DFT results

| crystal | symmetry | case | experiment | method | remark | result |
|---|---|---|---|---|---|---|
| Ti6Pt7Al16 intermetallic | Fm-3m, cubic | Ag(Pt) (site 1 of 2), 1 in 7 | - | DFT-PBEsol | - | N(E) within ~0.4 eV of E_F 0.366 states/eV per atom |
| LaCu2 intermetallic | - | (110) slab, about 13 Å thick, with Ag for the outermost Cu | - | DFT-HSE06 | - | calculated band gap 0.00 eV |
| Hf2VZn intermetallic | P4/mmm, tetragonal | - | - | PBEsol+DMFT | - | largest local d moment surviving at long times in the paramagnet 1.407 Bohr magnetons; highest instantaneous on-site magnetic moment of the d electrons 2.274 Bohr magnetons |
| magnesium zinc telluride Mg2ZnTe3 | Cc, monoclinic | (010) surface plane, 20.1 Å film | - | DFT-r2SCAN | - | E_vac − E_VBM 5.93 eV |
| NiVO4 | C2/m | (001) surface, 12.0 Å film | - | HISS | - | net magnetization 0.17 μ_B/atom |
| yttrium platinum silicide Y2PtSi | Amm2, orthorhombic | (010) surface plane, 5.9 Å film | - | DFT-PBEsol | - | N(E) within ~0.2 eV of E_F 0.974 states/eV per atom |
| IrLaPRhSn | P4/nmm, tetragonal | (100) surface plane, 4.1 Å film | - | vdW-DF2 | - | WF 4.24 eV |
| potassium cadmium tin sulfide K2CdSnS4 | C2, monoclinic | - | - | r²SCAN+D3(BJ) | - | orientationally averaged effective hole mass (harmonic average) 0.964 m0 |
| rubidium indium bismuth iodide Rb2InBiI6 | R3, rhombohedral | Br(I) (site 2 of 2), 1 in 24 | - | DFT-PBEsol | - | substitutional energy -0.35 eV |
| Ge3Si3Ti10 | P-62m, hexagonal | Vac(Ti)⁰ (5-fold site), 32-atom cell | - | DFT-r2SCAN | - | N(E) within ~0.4 eV of E_F 0.662 states/eV per atom |
| NiCu2Al intermetallic | R3m, rhombohedral | (11-20) surface plane, 3.9 Å film | - | DFT-HSE06 | - | calculated band gap 0.00 eV |
| rubidium potassium zinc phosphide RbKZn2P2 | P-3m1, trigonal | (11-20) surface plane, 4.0 Å film | - | DFT-r2SCAN | - | electron affinity χ 1.37 eV |
| 4Hc-TaSe2 | P63mc | Ag substituting for Ta (site 1 of 2), 1 in 12 | - | PET-OMat-S (machine-learned potential) | doubtful: it includes the strain energy of another functional's geometry | substitutional energy 3.26 eV |
| Ca2Pd2Au3 intermetallic | C2/m, monoclinic | - | - | SevenNet-l3i5 (machine-learned potential) | - | lowest Γ-point phonon frequency excluding acoustic modes (imaginary reported as negative) 46.15 cm-1 |
| lanthanum cobalt antimonide LaCoSb2 | P4/nmm, tetragonal | (100) surface plane, 6.5 Å film | - | PBEsol+SOC | doubtful | N(E) within ~0.2 eV of E_F 1.095 states/eV per atom |
| indium gallium antimonide InGaSb2 | Pmn2_1, orthorhombic | Al(In) (site 2 of 2), 1 in 8 | - | r²SCAN+rVV10 | doubtful: it includes the strain energy of another functional's geometry | substitutional energy -0.06 eV |
| Ce4CuPt3In2 intermetallic | Amm2, orthorhombic | - | - | PET-OMat-S (machine-learned potential) | - | isotropic shear modulus μ (Hill approximation) 33.66 GPa; aggregate Young's modulus Y (VRH) 89.14 GPa; maximum zone-centre vibrational frequency of the computational cell 161.2 cm-1; ΔE_mix vs. P4/mbm Ce2Pt2In and P4/mbm Ce2Cu2In -16.77 meV atom⁻¹; ν (Hill average) 0.324; v_L (polycrystal) 3.541 km/s |
| sodium mercury tin selenide Na2HgSnSe4 | I-4, tetragonal | (100) surface plane, 13.5 Å film | - | TM | doubtful: it includes the strain energy of another functional's geometry | surface energy 0.22 J m-2 |
| Ti2Co2Cu intermetallic | P4/mbm, tetragonal | - | - | DFT-HSE06 | - | N(E) within ~0.4 eV of E_F 0.455 states/eV per atom |
| indium iodide InI2 | - | (001) slab, about 11 Å thick, with Cl for the outermost I | - | DFT-HSE06 | - | calculated E_g (direct) 2.767 eV |
| V4Ni5 intermetallic | I4/mmm, tetragonal | Co(Ni) (next to 8 Ni and 4 V), 1 in 15 | - | DFT-r2SCAN | - | a 7.860 Å; c 3.354 Å; average nearest-neighbor distance at the 12-coordinate dopant site 2.493 Å; relative change in volume per atom -0.125 % |
| MgCu2SiS4 | Pmn21 | Ni substituting for Mg, 1 in 4 | - | DFT-HSE06 | - | calculated highest occupied to lowest unoccupied eigenvalue gap 1.513 eV; total spin magnetic moment of the cell 2 Bohr magnetons; maximum spin magnetic moment on a single atom 1.537 Bohr magnetons |
| GeIr2Mg4Si | P-6m2, hexagonal | Bi(Ge), 1 in 4 | - | DFT-HSE06 | doubtful: it includes the strain energy of another functional's geometry | substitutional energy 1.72 eV |
| lithium calcium ruthenium oxide LiCa2RuO6 | P2_1/c, monoclinic | - | - | DFT-r2SCAN | - | a 5.328 Å; b-axis lattice constant 5.583 Å; c 9.185 Å |
| MgLa2Ir4Si3 | C222 | Au substituting for Ir (site 2 of 3), 1 in 12 | - | DFT-PBEsol | - | N(E) within ~0.4 eV of E_F 0.563 states/eV per atom |
| Zr4TiZn intermetallic | P4/mmm, tetragonal | (110) surface plane, 4.4 Å film | - | DFT (LDA) | doubtful: it includes the strain energy of another functional's geometry | surface energy 1.79 J m-2 |
| Ba2RhPdGa | P4/nmm | - | - | r²SCAN+SOC | - | N(E) within ~0.4 eV of E_F 0.421 states/eV per atom |
| lanthanum ruthenium iridium boride LaRuIrB2 | I-4m2, tetragonal | - | - | DFT-PBEsol | - | lowest Γ-point phonon frequency excluding acoustic modes (imaginary reported as negative) 91.63 cm-1 |
| NpOSe | P4/nmm, tetragonal | - | a = 3.873, c = 6.924 Å (100 K, diffraction) | DFT-PBEsol | - | a 3.817 Å; c 6.881 Å |
| PdAu intermetallic | C2/m, monoclinic | Vac(Pd)⁰, 36-atom cell | - | DFT-HSE06 | - | N(E) within ~0.4 eV of E_F 0.452 states/eV per atom |
| magnesium cadmium oxide MgCdO2 | Pmmn, orthorhombic | (010) surface plane, 6.7 Å film | - | HSEsol | - | calculated band gap 2.67 eV |
| Mg8YZn4 intermetallic | C2/m, monoclinic | Vac(Y)⁰, 52-atom cell | - | HISS | - | N(E) within ~0.4 eV of E_F 0.293 states/eV per atom |